Compound & Space group & Case & Theory & Remark & Result & measured \\
\hline
half-Heusler GePtTi & #216 & (1 1 0) slab, thickness t = 12.5 Å & PBE & doubtful: it includes the strain energy of another functional's geometry & E$_{surf}$ 1.93 J/m2 & - \\
ScNbS4 & P2/m & sheet, 1 layer & optB88-vdW & - & WF 6.19 eV & - \\
AlB2-type LuB2 & P6/mmm & - & rev-vdW-DF2 & - & volume 11.0 Å³ per atom & volume 11.26 Å³/atom (diffraction) \\
Ge$_{2}$MoSi$_{2}$W & #65 & - & PET-OMAD-S (machine-learned potential) & - & G$_{VRH}$ 147.9 GPa; polycrystalline Young's modulus (Hill) 354.1 GPa; Voigt-Reuss-Hill Poisson ratio ν$_{VRH}$ 0.197; polycrystalline P-wave velocity 6.441 km/s; S-wave velocity of the polycrystalline material 3.958 km/s; Θ$_{D}$ (elastic) 538.2 K & - \\
Fe6AlAsN2 & I-42m, no. 121 & (100) face, 10.4-Å-thick slab & PBE & - & near-Fermi-level density of states (DOS, window half-width ≈ 0.2 eV) 0.869 states/eV per atom; degree of spin polarisation around E$_{F}$ -21.14 %; highest spin moment of any atom 1.825 Bohr magnetons & - \\
WSTe & R3m & sheet, 1 layer & rev-vdW-DF2 & - & cleavage energy E$_{cl}$ 0.49 J/m2 & - \\
cubic CrN & - & - & PBEsol & not the ground state & near-Fermi-level density of states (DOS, window half-width ≈ 0.4 eV) 1.003 states/eV per atom; degree of spin polarisation around E$_{F}$ 50.32 %; highest spin moment of any atom 1.915 Bohr magnetons & ordered moment 2.4 μB (for Cr, in the orthorhombic phase below the Néel point, by neutron diffraction) \\
AlAsGaSb & #156 & - & LDA & doubtful: it includes the strain energy of another functional's geometry & formation energy per atom -0.17 eV atom⁻¹ & - \\
PdAu2 & I4/mmm & - & r²SCAN & doubtful: it includes the strain energy of another functional's geometry & formation energy per atom -0.08 eV atom⁻¹ & - \\
CoCu3 & R-3m & (11-20) surface, 6.2 Å film & MACE-MPA-0 (machine-learned potential) & - & E$_{surf}$ 1.71 J/m2 & - \\
CdMgSSe & P3m1 & - & RPBE & - & computed energy band gap 1.93 eV & - \\
La$_{2}$O$_{7}$Zr$_{2}$ & #227 & Cl on the O site (next to 4 La), 1/28 substitution & PBE & - & substitution energy 6.29 eV & - \\